Computed values

According to DFT-LDA, tetragonal AuCu2Ag [No. 119] has a near-Fermi-level density of states (DOS, window half-width ≈ 0.2 eV) of 0.280 states/eV per atom and a ⟨vF⟩ of 11.41 10⁵ m/s.

According to DFT (PBEsol), MgGa6Al [P4/mmm] (at 5 GPa) has a calculated VBM–CBM gap of 0.0 eV.

At the r2SCAN meta-GGA level, Si4GeSn3 [P3m1] (-0.8% biaxial strain in the (0001) plane) (remark: doubtful: the gap is so narrow that the bands may be crossed or inverted) shows a calculated VBM–CBM gap of 0.0 eV.

According to SCAN, cubic Zn3PbTe4 [No. 221] (remark: doubtful: it includes the strain energy of another functional's geometry) has a formation enthalpy of -0.1 eV/atom.

At the PET-OMat-S+D3(BJ) (machine-learned potential) level, monoclinic P4SO6 [No. 14] shows a mean atomic volume of 16 A^3/atom.

Measurements on PbSe0.5Te0.5 (alloy, Fm-3m) find a band gap of 0.3 eV (300 K, optical gap). According to GW (G0W0@HSE06), orthorhombic Pb2SeTe [No. 31] has a calculated VBM–CBM gap of 1.0 eV.

At the MN12-SX level, K2MgCl2I2 [I4/mmm] (at 2 GPa) shows a calculated VBM–CBM gap of 5.1 eV.

According to SCAN+rVV10, ZrV3S5Te3 [P3m1] (on the lattice of ZrMo3S5Te3) has a near-Fermi-level density of states (DOS, window half-width ≈ 0.4 eV) of 0.376 states/eV per atom, a spin polarization near the Fermi level of 14.38 % and a max. atomic spin moment ms of 1.220 μ_B.

At the r2SCAN meta-GGA level, rhombohedral In7Te10 [No. 155] ((0001)-plane biaxial strain: -0.75%) shows a strain energy of 0.436 meV atom⁻¹ and an average in-plane stress (tensile positive) of -0.231 GPa.

According to DFT (PBEsol), tetragonal SrMnPb [No. 129] (remark: not the ground state) has a compression modulus of 38 GPa.

At the HSE06+D3 level, C4H8N3O4As [P1] (on the lattice of C4H8N3O4P) shows a calculated VBM–CBM gap of 4.6 eV.

According to DFT (PBEsol), orthorhombic GdCu2 [No. 74] ((001)-plane biaxial strain: +1.5%) has a mean atomic volume of 18 A^3/atom.